Simulation summary

When the neutral point defect Ga_i in TiMnGaC (space group P6_3mc) (32-site supercell) is calculated with HSE06 (remark: doubtful), the M_tot per cell is 22.67 Bohr magnetons.
When PbTiO3 (space group P2_1/m) is calculated with rVV10, the V/N is 14 Å³ per atom. In experiments on PbTiO3 (P4mm), the volume is 12.68 Å³/atom (298 K, diffraction).
When Li substituting for Zn (4-fold site) in Zn2VO4 (space group Imma) (1 in 8) is calculated with PBEsol+DMFT, the largest paramagnetic-state d-shell local moment at long times is 0.958 Bohr magnetons and the largest instantaneous d-electron local moment is 1.592 Bohr magnetons.
We ran r2SCAN+rVV10 on 1T-SiTe2 and found that its V/N is 28 Å³ per atom.
We ran HSE06 on perovskite SrHfS3 and found that its ΔHf is -2.0 eV per atom.
We ran HSE06+D3 on an ultrathin sheet of PtSe2Br2 (space group C2/m) (3L) and found that its energy of cleavage is 0.2 J m-2.
When Gd substituting for Ti in Ruddlesden-Popper Sr2TiO4 (space group I4/mmm) (1 in 5) is calculated with PBEsol, the length of lattice vector a is 3.969 angstrom, the unit-cell edge length c is 12.46 angstrom, the mean dopant–neighbour distance over the 6 closest atoms is 2.140 angstrom and the per-atom volume change ΔV/V0 is 4.859 %.
When Li substituting for Au in CuAuSn (space group I4/mmm) (1 in 10) is calculated with HSE06, the electronic DOS in a window of about ±0.4 eV centered on the Fermi energy is 0.253 states/eV per atom.